{"compound": "BaBi2HfO6", "space_group": "R3", "method": "DFT-HSE06", "volume [Å³/atom]": 16.4}
{"compound": "Ni2PdSn", "space_group": "Ama2", "system": "at 4 GPa", "method": "DFT-r2SCAN", "volume [Å³/atom]": 13.5}
{"compound": "C6H4BrNO", "space_group": "P21/c", "measured": "volume = 12.52 Å³/atom (290 K, diffraction)", "method": "MACE-MPA-0+D3(BJ) (machine-learned potential)", "volume [Å³/atom]": 12.5}
{"compound": "Hf6NiBi2", "space_group": "P-62m", "method": "SevenNet-l3i5 (machine-learned potential)", "volume [Å³/atom]": 21.6}
{"compound": "Ba6MgPbO2", "space_group": "Fm-3m", "system": "-1% biaxial strain in the (001) plane", "method": "PET-MAD-S 1.6 (machine-learned potential)", "volume [Å³/atom]": 33.0}
{"compound": "W6Cu7", "space_group": "R-3m", "method": "SevenNet-0 (machine-learned potential)", "volume [Å³/atom]": 13.2}
{"compound": "Cu9Hg2Ge", "space_group": "P4/mmm", "method": "r²SCAN+SOC", "volume [Å³/atom]": 13.2}
{"compound": "palladium diselenide", "space_group": "Pa-3", "measured": "PdSe2 (Pbca): volume = 21.20 Å³/atom (diffraction)", "method": "PET-OMat-S (machine-learned potential)", "volume [Å³/atom]": 20.6}
{"compound": "MgHgPb2As4", "space_group": "I-4", "system": "-0.5% biaxial strain in the (001) plane", "method": "DFT-r2SCAN", "volume [Å³/atom]": 29.5}
{"compound": "CeS", "space_group": "Fm-3m", "measured": "volume = 24.11 Å³/atom (diffraction)", "method": "PET-OMat-S (machine-learned potential)", "volume [Å³/atom]": 23.1}
{"compound": "FeCo2Ir2ZnGa2", "space_group": "Fmm2", "method": "DFT-r2SCAN", "volume [Å³/atom]": 12.7}
{"compound": "C2H8FN4O4P", "space_group": "Cc", "measured": "volume = 9.40 Å³/atom (120 K, diffraction)", "method": "r²SCAN+rVV10", "volume [Å³/atom]": 9.0}
{"compound": "Mg2Cd3ZnO6", "space_group": "P2/m", "method": "DFT-PBEsol", "volume [Å³/atom]": 11.8}
{"compound": "CoRu8", "space_group": "I4/mmm", "method": "DFT-PBEsol", "volume [Å³/atom]": 13.0}
{"compound": "LiNbIrAl", "space_group": "P-42m", "system": "+0.8% biaxial strain in the (100) plane", "method": "PET-MAD-S 1.6 (machine-learned potential)", "volume [Å³/atom]": 14.8}
{"compound": "In3AlSn4", "space_group": "Cmmm", "method": "DFT-PBEsol", "volume [Å³/atom]": 25.1}
{"compound": "MgTaRuAu", "space_group": "F-43m", "method": "DFT-PBEsol", "volume [Å³/atom]": 16.1}
{"compound": "ordered Hf1.5Zr0.5C", "space_group": "Pm", "system": "+2% uniaxial strain along [010]", "method": "DFT-PBEsol", "volume [Å³/atom]": 16.3}
{"compound": "Ba2ScNbO6", "space_group": "Amm2", "method": "DFT-PBEsol", "volume [Å³/atom]": 13.9}
{"compound": "hexagonal lanthanum oxysulfide", "measured": "volume = 19.70 Å³/atom (diffraction)", "method": "DFT-PBEsol", "volume [Å³/atom]": 19.2}
{"compound": "TaTiVHfS8", "space_group": "P2/m", "method": "r²SCAN+D3(BJ)", "volume [Å³/atom]": 19.9}
{"compound": "Sc2VAsO8", "space_group": "Amm2", "method": "DFT-PBEsol", "volume [Å³/atom]": 12.9}
{"compound": "VNi2Si", "space_group": "P21/m", "system": "at 15 GPa", "method": "DFT-PBEsol", "volume [Å³/atom]": 10.7}
{"compound": "rock-salt GaTe", "space_group": "Fm-3m", "system": "at 4 GPa", "measured": "GaTe (C2/m) at ambient pressure: volume = 29.94 Å³/atom (diffraction)", "method": "DFT (LDA)", "volume [Å³/atom]": 22.8}
{"compound": "Co4PdNi", "space_group": "Amm2", "method": "DFT-r2SCAN", "volume [Å³/atom]": 11.5}
{"compound": "Ta2NbIr3Al3", "space_group": "Amm2", "method": "DFT-r2SCAN", "volume [Å³/atom]": 15.6}
{"compound": "Cd6SnSiNF", "space_group": "F-43m", "method": "r²SCAN+SOC", "volume [Å³/atom]": 20.1}
{"compound": "LiSmS2", "space_group": "Fd-3m", "method": "MACE-MPA-0 (machine-learned potential)", "volume [Å³/atom]": 21.8}
{"compound": "ordered WS1.5Se0.5", "space_group": "Cm", "system": "-1.2% biaxial strain in the (100) plane", "method": "GFN1-xTB (tight binding)", "remark": "doubtful: it relaxed to a cell whose proportions differ from the given one's by over 8%", "volume [Å³/atom]": 17.0}
{"compound": "4H-zinc sulfide", "measured": "volume = 19.81 Å³/atom (4-layer polytype, diffraction)", "method": "SevenNet-l3i5 (machine-learned potential)", "volume [Å³/atom]": 20.3}
{"compound": "SnPb4S2Te3", "space_group": "I4mm", "system": "+0.8% biaxial strain in the (001) plane", "method": "DFT-r2SCAN", "volume [Å³/atom]": 32.1}
{"compound": "ordered Mg0.6Hg0.4Se0.2Te0.8", "space_group": "R3m", "system": "+1% biaxial strain in the (0001) plane", "method": "DFT-r2SCAN", "volume [Å³/atom]": 33.3}